HSE06 run on ordered Ga0.25In0.25Al0.5N (space group No. 12), +0.75% [001] uniaxial strain finished: calculated direct gap E_g,dir = 3.564 eV, E_strain = 0.552 meV/atom, σ_uniaxial (tensile > 0) = 2.506 GPa
PBEsol run on ordered In0.625Al0.375P0.125Sb0.875 (space group No. 25), with the lattice vectors of Ga5Al3PSb7 finished: calculated direct gap E_g,dir = 0.323 eV
GW (G0W0@r2SCAN) run on Pb4CdS2Se3 (space group No. 160), P = 4 GPa finished: calculated direct gap E_g,dir = 0.689 eV
TASK run on ordered CdTe0.75Se0.25 (space group No. 215) finished: calculated direct gap E_g,dir = 1.805 eV
LDA run on CS2 (space group No. 60) finished: calculated direct gap E_g,dir = 2.981 eV
evGW0@PBEsol run on CuBiW2O8 (space group P1) finished: calculated direct gap E_g,dir = 2.600 eV; vs lab value: smallest direct gap = 1.95 eV (powder, optical absorption)
HSEsol run on PbCdSTe (space group No. 160) finished: calculated direct gap E_g,dir = 1.060 eV
HSE06+D3 run on TiPt2S6 (space group R-3), at 6 GPa finished: calculated direct gap E_g,dir = 1.188 eV, hole effective mass (harmonic mean over directions) = 0.422 mₑ
vdW-DF2 run on AlGaS3 (space group No. 160) finished: calculated direct gap E_g,dir = 1.211 eV
r2SCAN+rVV10 run on CBr2Se4 (space group No. 33) finished: calculated direct gap E_g,dir = 1.675 eV
HSE06 run on Ag3VS3Te (space group No. 160) finished: calculated direct gap E_g,dir = 1.888 eV, hole effective mass (harmonic mean over directions) = 0.660 mₑ
PBEsol run on double perovskite Ca2CoTeO6, ferromagnetic (001) sheets with alternating magnetization finished: calculated direct gap E_g,dir = 0.316 eV
r2SCAN+rVV10 run on C8H8OSe2 (space group No. 2), P = 0.5 GPa finished: calculated direct gap E_g,dir = 2.031 eV
DSH run on CdSrSc4O8 (space group No. 162) finished: calculated direct gap E_g,dir = 2.938 eV
PBE0@PBE run on SnMg2F6 (space group No. 189), -1% [0001] uniaxial strain finished: calculated direct gap E_g,dir = 6.104 eV
MN12-SX run on 2H-CuAlO2 (space group P63/mmc), +4.5% shear strain between [1-100] and [0001] finished: calculated direct gap E_g,dir = 4.060 eV